Calculated properties

We ran PBEsol on PbZnAg2Se4 in I-4 (remark: without LO-TO splitting) and found that its top optical phonon is 202 cm⁻¹.

When NiCoAl in Cmcm is calculated with r2SCAN (remark: without LO-TO splitting), the top optical phonon is 364 cm⁻¹.

When CdFr2H4 in I4/mmm (+5.4% [001]/[110] shear strain) is calculated with PBEsol (remark: without LO-TO splitting), the top optical phonon is 1086 cm⁻¹.

When Bi2Ni in C2/m (+0.8% [001] uniaxial strain) is calculated with r2SCAN (remark: without LO-TO splitting), the top optical phonon is 213 cm⁻¹.

When YAP (yttrium orthoaluminate) (at 3 GPa) is calculated with r2SCAN (remark: without LO-TO splitting), the top optical phonon is 754 cm⁻¹.

We ran PBEsol on V4AuSnC2 in P-6m2 (remark: without LO-TO splitting) and found that its top optical phonon is 707 cm⁻¹.

When MnCo in Pmma is calculated with HSEsol (remark: without LO-TO splitting), the top optical phonon is 337 cm⁻¹.

We ran HSE06 on delafossite PdCoO2 in R-3m (-1.2% biaxial strain in the (0001) plane) (remark: without LO-TO splitting) and found that its top optical phonon is 761 cm⁻¹. As measured, unstrained PdCoO2 (delafossite, R-3m) has a highest zone-centre phonon of 730 cm⁻¹ (single crystal).

When PbAg2BeTe3Se in P1 is calculated with r2SCAN (remark: without LO-TO splitting), the top optical phonon is 463 cm⁻¹.

We ran rVV10 on Sn2Ge2Se3Te in Pm (+1.5% uniaxial strain along [010]) (remark: without LO-TO splitting) and found that its top optical phonon is 190 cm⁻¹.

When ZnPt7 in Fm-3m is calculated with GFN1-xTB (tight binding) (remark: without LO-TO splitting), the top optical phonon is 168 cm⁻¹.

When Bi4Sb2S3 in P-3m1 (+2.25% (0001) biaxial strain) is calculated with r2SCAN+D3(BJ) (remark: without LO-TO splitting), the top optical phonon is 211 cm⁻¹.

When PdBa2 in I4/mmm (with the lattice vectors of Sr2Pd) is calculated with r2SCAN (remark: without LO-TO splitting), the top optical phonon is 117 cm⁻¹.

We ran HSE06 on Pd3Ti2Mg in P4/mmm (remark: without LO-TO splitting) and found that its top optical phonon is 267 cm⁻¹.

We ran PBEsol on In5Sb3Te3 in Pmm2 (remark: without LO-TO splitting) and found that its top optical phonon is 183 cm⁻¹.

When CuAgSr2Se4 in C2/m is calculated with PBEsol (remark: without LO-TO splitting), the top optical phonon is 237 cm⁻¹.